Calculations on Zn substituting for Pd in NpPd3 (Pm-3m) (1 in 24) with DFT (PBEsol) yield an average DOS within approximately ±0.4 eV of the Fermi level of 1.777 states/eV per atom, a cell spin magnetic moment of 0.000 μB and a highest spin moment of any atom of 3.260 μB.
Calculations on V6CrOs3Ru2 (#71) with DFT (r2SCAN) yield a ρ_calc of 11.82 g/cm^3, an avg. NN distance rNN of 2.543 Å, an a of 4.204 Å, a cell length b of 5.972 Å, a unit-cell edge length c of 12.65 Å and an average distance from Ru to its 8 nearest neighbors of 2.608 Å.
With hybrid DFT (HSE06), we obtain for oxygen-site phosphorus (next to 1 Ti and 3 Zn) in ordered inverse spinel Zn2TiO4 (1 in 16) a substitutional energy of 5.97 eV.
With DFT (PBEsol), we obtain for the NaLiZnSe2(001) surface (#12) (7.9 Å film) an ionisation energy of 4.48 eV.
With TASK, we obtain for a nanosheet of AsSeCl an ionisation energy of 6.01 eV.
As measured, SrNbNO2 (alloy, I4/mcm) has a band gap of 1.9 eV (optical absorption edge). With hybrid DFT (HSE06), we obtain for SrNbNO2 (#99) a theoretical width of the largest electronic gap close to EF of 3.243 eV and a theoretical E_gap (HOMO-LUMO) of 3.243 eV.
With DFT-LDA, we obtain for V6IrNi (#200) an average DOS within approximately ±0.4 eV of the Fermi level of 1.046 states/eV per atom.
Calculations on Cl substituting for O (4-fold site) in Mg2BiVO6 (Cmcm) (1 in 24) with BEEF-vdW yield a theoretical width of the largest electronic gap close to EF of 2.990 eV and a theoretical E_gap (HOMO-LUMO) of 0.000 eV.
Calculations on the Ni2MoGe3(010) surface (#26) (8.8 Å film) with DFT (r2SCAN) yield an E_vac − EF of 4.17 eV.
With DFT (r2SCAN), we obtain for the (100) surface of NaO2Cl (C2/c) (5.8 Å film) a specific surface energy of 0.23 J/m^2.
With HSEsol, we obtain for a nanosheet of NbPtS2Se2 (#6) (5 layers) an average DOS within approximately ±0.2 eV of the Fermi level of 0.391 states/eV per atom.
With MS-B86bl, we obtain for Cs6RbKAu4P4 (Cm) (remark: doubtful: it includes the strain energy of another functional's geometry) an alloy formation enthalpy from the Pm parent compounds Cs3KAu2P2 and Cs3RbAu2P2 of -0.165 meV per atom.
With hybrid DFT (HSE06), we obtain for tantalum-site sodium in C15 TaV2 (#227) (1 in 8) (remark: doubtful: it includes the strain energy of another functional's geometry) a substitutional energy of 4.99 eV.
Calculations on AgRh3Ni4Pt (#8) with PET-OMat-S (machine-learned potential) yield an enthalpy of formation of 0.11 eV/atom.
Calculations on a neutral ruthenium-on-platinum antisite defect (site 3 of 3) in Ti2RuPt5 (#55) (32-atom cell, from the pure elements) with optB88-vdW (remark: doubtful: it includes the strain energy of another functional's geometry) yield an energy of formation of 0.56 eV.
Calculations on a nanosheet of LuHCl (#166) (2 layers) with optPBE-vdW yield an E_vac − EF of 3.35 eV.
With DFT (PBEsol), we obtain for the NbMo4(110) surface (#87) (15.0 Å film) an average DOS within approximately ±0.2 eV of the Fermi level of 0.638 states/eV per atom.
With DFT (r2SCAN), we obtain for Li3TiCo8Si4 (#221) (remark: doubtful) an average DOS within approximately ±0.4 eV of the Fermi level of 0.289 states/eV per atom.
With DFT (PBEsol), we obtain for Ti2Nb3MoSi2 (C2) an enthalpy of formation of -0.46 eV/atom.
With BEEF-vdW, we obtain for the Sr5Se4Te(001) surface (#87) (9.4 Å film) an electron affinity of 2.37 eV.
With DFT (r2SCAN), we obtain for the (010) surface of VCoNi2Si5 (Imm2) (3.8 Å film) an electron affinity of 4.46 eV.
Calculations on the (11-20) surface of MgCd4S5 (R3m) (4.1 Å film) with DFT (PBEsol) yield an ionisation energy of 6.08 eV.
Calculations on aluminum-site gallium (site 1 of 3) in InAl3N4 (#160) (1 in 12) with DFT (r2SCAN) yield an a of 3.197 Å, a unit-cell edge length c of 31.73 Å, an average distance from the impurity site to the 4 nearest atoms of 1.968 Å and a ΔV_atom/V_atom of 0.520 %.
With DFT-LDA, we obtain for a neutral Zn-on-Cu antisite (site 2 of 3) in Ca2Cu4ZnSi3 (P-4m2) (30-atom cell, from the pure elements) (remark: doubtful: it includes the strain energy of another functional's geometry) an energy of formation of -0.06 eV.